crystal & space group & case & experiment & method & remark & calculated band gap [eV] \\
\hline
V₂B & I4/mcm, #140 & - & - & DFT-HSE06 & - & 0.0 \\
HfCoNiIn & I4̄m2, #119 & - & - & BEEF-vdW & - & 0.0 \\
AlGaPBi & Cc, #9 & - & - & B3LYP & - & 1.4 \\
ordered In₀.₇₅Al₀.₂₅P₀.₇₅As₀.₂₅ & Pmm2, #25 & on the lattice of Ga3AlP3As & - & PBEsol+D3 & - & 1.0 \\
Zn₆SSe₄Te & P3m1, #156 & - & - & r²SCAN0 & - & 2.4 \\
ordered Ga₀.₈Al₀.₂P₀.₄Sb₀.₆ & R3m, #160 & - & - & DFT-HSE06 & doubtful & 0.2 \\
CoPt2Al4 & R-3m & +2.4% biaxial strain in the (0001) plane & - & vdW-DF3-opt1 & - & 0.0 \\
Hg₃WN₄ & I4̄2m, #121 & - & - & DFT-HSE06 & - & 0.8 \\
Rb2H4SeSI2 & Pmm2 & - & - & HISS & - & 4.9 \\
ordered GaP₀.₄As₀.₆ & R3m, #160 & - & GaP0.4As0.6 (alloy, F-43m): band gap = 1.91 eV (300 K) & optB88-vdW & - & 0.7 \\
AgCuIn2Se4 & I-4 & - & AgCuIn2Se4 (alloy, I-42d): band gap = 1.09 eV (film, 300 K, optical transmission) & HISS & - & 1.3 \\
ordered InP₀.₄Sb₀.₆ & I4̄m2, #119 & - & - & DFT-HSE06 & - & 0.3 \\
stannite Cu₂HgSnSe₄ & - & +1.5% uniaxial strain along [110], other dimensions held & unstrained Cu2HgSnSe4 (stannite, I-42m): band gap = 0.17 eV (300 K, direct) & HISS & - & 0.8 \\
In₂SnS₅ & P1, #1 & - & - & HISS & - & 3.1 \\
Ge₅C & P2₁, #4 & +4.5% uniaxial strain along [010] & - & DFT-HSE06 & - & 0.0 \\
ZnCd₂Se₃ & I2₁2₁2₁, #24 & - & ZnCd2Se3 (alloy, P63mc): band gap = 1.99 eV (295 K, photoluminescence) & DFT-HSE06 & - & 1.0 \\
Be2AsN3 & Cmc21 & - & - & DFT-PBEsol & - & 3.4 \\
K₃H₂F & Immm, #71 & - & - & DD-PBE0 & - & 6.9 \\
SnI₂ & P3m1, #156 & +3.38% shear strain between [0001] and [1-100] & unstrained SnI2 (C2/m): band gap = 2.4 eV & TASK & - & 2.8 \\
ZrTa2Ru6In3 & Cmmm & - & - & N12 & - & 0.0 \\
Ba₂CoAgN & P4/mmm, #123 & - & - & DFT-HSE06 & - & 0.0 \\
ZnSe & P3m1 & on the lattice of ZnS & unstrained ZnSe (phase not stated): band gap = 2.82 eV (direct, low temperature) & DD-RSH-CAM & - & 3.8 \\
SrPb₅Te₆ & C2/m, #12 & - & - & DFT-PBEsol & - & 1.0 \\
Ac4N2Se3 & C2/m & - & - & DFT-HSE06 & doubtful: it relaxed to a cell whose proportions differ from the given one's by over 8% & 2.2 \\
RbHS & Cmcm, #63 & at 1.5 GPa & - & M06-SX & - & 4.4 \\
ordered AlP₀.₆As₀.₄ & Imm2, #44 & - & - & DFT (LDA) & - & 1.4 \\
InGa2As3 & Imm2 & - & - & B1WC & - & 0.8 \\
GaAl2P2As & P3m1 & - & - & ωB97X & - & 6.6 \\
Ge₂As₂S₂Te₃ & R3m, #160 & - & - & DFT-HSE06 & - & 0.4 \\
LaTaN₂O & Pmc2₁, #26 & - & LaTaN2O (alloy, C2/m): band gap = 1.9 eV (optical measurement) & DD-RSH-CAM & - & 2.2 \\
MnGeO₃ & Pmma, #51 & - & - & r²SCAN+rVV10 & not the ground state & 0.0 \\
NaLuRuH₆ & F4̄3m, #216 & +6.75% shear strain between [110] and [001] & - & HISS+SOC & - & 4.6 \\